{"compound": "Sr2AgO2Cl", "space_group": "R-3m", "method": "DD-r²SCANH with spin-orbit coupling", "excess of the least direct gap over the band gap by DD-r2SCANH [eV]": 0.12}
{"compound": "GaSb, doped with 10^19.95 cm⁻³ Zn, grown at 625 °C with anion share 1 and 10^−3 bar of hydrogen, annealed at 500 °C", "method": "VASP (PBEsol with hybrid band edges)", "remark": "in holes, at the solubility limit", "log10 of the doping limit per cm³": 20.43}
{"compound": "AcIrGaSn2", "space_group": "Cmcm", "method": "r2SCAN", "volume [Å³ per atom]": 24}
{"compound": "ThO", "space_group": "P4/nmm", "method": "r²SCAN+rVV10", "volume [Å³ per atom]": 23}
{"compound": "HgIn2Se4", "space_group": "P-42m", "method": "r2SCAN", "calculated band gap [eV]": 1.1, "lab value": "HgIn2Se4 (I-4): band gap 1.58 eV (experimental column of Table 2)"}
{"compound": "La2Ni2Cd", "space_group": "P4/mbm", "method": "r²SCAN+rVV10", "density [g/cm³]": 7.68, "energy above competing phases [meV/atom]": 10, "cohesive energy [eV/atom]": 4.24, "states at Fermi level [per eV per atom]": 0.65}
{"compound": "Na3YBr6", "space_group": "C2/m", "method": "r²SCAN+rVV10", "shear modulus [GPa]": 9.5, "Young's modulus [GPa]": 23.6}
{"compound": "CsPaO3", "space_group": "Cmmm", "method": "r²SCAN+rVV10", "bulk modulus [GPa]": 105, "shear modulus [GPa]": 39, "Young's modulus [GPa]": 105}
{"compound": "CaPtZn", "space_group": "Pnma", "system": "(100) face", "method": "r2SCAN", "surface energy [J/m²]": 1.0}
{"compound": "As point defect in the GaN host", "method": "VASP (PBE+U)", "level above the valence edge [eV]": 0.2697, "log10 of the hole capture coefficient [cm³/s]": -6.29, "DLTS peak temperature [K]": 128, "luminescence energy [eV]": 2.80}
{"compound": "Ca5Si2N6", "space_group": "C2/c", "method": "an estimate of Eu²⁺'s light (r²SCAN+U ΔSCF and a learned potential's force constants, scaled to measurement)", "estimated energy of Eu²⁺'s 5d-4f emission [eV]": 0.87}
{"compound": "LuInF6", "space_group": "R-3", "method": "r²SCAN+rVV10, averaged at 300 K", "mean hole mass [mₑ]": 19.54}